With HSE06 hybrid DFT, we obtain for SrNiPtGe (P2/m) (1/1 superlattice) a calculated band gap of 0.00 eV.
With r2SCAN meta-GGA, we obtain for orthorhombic copper germanium selenide (Imm2) a DOS within ~0.4 eV of E<sub>F</sub> of 0.172 states/eV per atom.
With r2SCAN meta-GGA, we obtain for BeAlGaTe<sub>4</sub> (I-4) (1/1 superlattice) a heat of formation of -0.47 eV per atom.
With MACE-MPA-0 (machine-learned potential), we obtain for PdPtZn2O4 (R-3m) (2 + 2 superlattice) a heat of formation of -0.89 eV per atom.
Calculations on WB<sub>2</sub> (tungsten diboride) (R-3m) with DFT (PBEsol) yield a cell volume per atom of 9.1 Å3/atom. As measured, WB2 (P6/mmm) has a volume of 8.03 Å³/atom (diffraction).
With HSE06 hybrid DFT, we obtain for NaFeF<sub>3</sub> (sodium iron trifluoride) (Cmcm) a maximum site-projected spin moment of 3.749 μ_B. In the lab, NaFeF3 (Pnma) shows an ordered moment of 4.246 μB (for Fe, 2 K, neutron powder diffraction).
Calculations on TaTiMn<sub>4</sub>B<sub>2</sub> (Amm2) (1/1 superlattice) with r2SCAN meta-GGA yield a calculated band gap of 0.00 eV.
With DFT (PBEsol), we obtain for SrFeO<sub>2</sub> (Cmcm) a net magnetization of 0.67 μB/atom.